Computed values

Al2B2N3As [Pmm2] (at 8 GPa) was studied in rVV10 (remark: doubtful: the gap is so narrow that the bands may be inverted), where its harmonic mean of the directional hole effective masses equals 0.208 m_0. Tl2Pb2CuO6 [I4/mmm] (under an applied pressure of 5 GPa) was studied in PET-MAD-S 1.6 (machine-learned potential), where its average volume per atom equals 14.1 Å³ per atom. Within PBE, Ca3Mn2O7 [Cmcm] (uniaxial strain ε = -1.2% along [001]) is found to have an electron effective mass of 1.03 m_0. Within LAK, W2MoSi6 [Fmmm] (remark: doubtful) is found to have a N(E) within ~0.2 eV of E_F of 0.063 states/eV per atom. Within PBE, AuPS4 [I-4] is found to have a lowest zone-center optical phonon frequency (negative if imaginary) of 78.77 1/cm. BaCaHf2O6 [P4/mmm] was studied in WC, where its electron effective mass equals 0.47 m_0. ZrGe (zirconium monogermanide) [Cmcm] was studied in PBE, where its mass density equals 6.309 g cm⁻³, its mean nearest-neighbor separation equals 2.788 Å, its unit-cell parameter a equals 3.821 Å, its lattice parameter b equals 6.599 Å, its unit-cell parameter c equals 6.842 Å and its ⟨d_NN⟩ (Zr site, 10-fold coordination) equals 3.120 Å. Within PET-OMAD-S (machine-learned potential), InGaBP3 [P3m1] is found to have a C44 of 37.84 GPa, a Poisson's ratio (Hill) of 0.290, an estimated Vickers hardness (empirical correlation) of 6.268 GPa, a longitudinal acoustic velocity (polycrystalline average) of 5.736 km/s, a transverse sound velocity v_t of the polycrystalline aggregate of 3.117 km/s and a Debye temperature (elastic) of 390.2 K. SnGe3Se4 [Pm] was studied in LDA, where its electron effective mass equals 0.18 m_0. Within EAM (force field), MoAl5 [P6322] is found to have an average volume per atom of 17.0 Å³ per atom. As measured, it has a volume of 15.43 Å³/atom (diffraction). Within PBE, CdMn5Te6 [C2/m] is found to have a formation enthalpy of -0.06 eV atom⁻¹. Within MACE-MPA-0 (machine-learned potential), Ca2In2O5 [Ima2] (under biaxial strain of +0.5% in the (001) plane) is found to have an average volume per atom of 14.8 Å³ per atom. Within PBEsol, WReO6 [P4/mmm] (remark: doubtful: it includes the strain energy of another functional's geometry) is found to have a formation enthalpy of -1.94 eV atom⁻¹. Ce3ZrO8 [C2/m] was studied in PBEsol, where its shortest O–neighbor distance in the first coordination shell equals 2.203 Å and its longest O–X distance (X = first-shell neighbor) equals 2.753 Å. Within PBEsol, Si5Ge2Sn3 [Cm] is found to have an average volume per atom of 24.2 Å³ per atom. Ni3Al4 [C2/m] (uniaxial strain ε = +0.5% along [010]) was studied in PBEsol, where its longest Al–X distance (X = first-shell neighbor) equals 2.495 Å.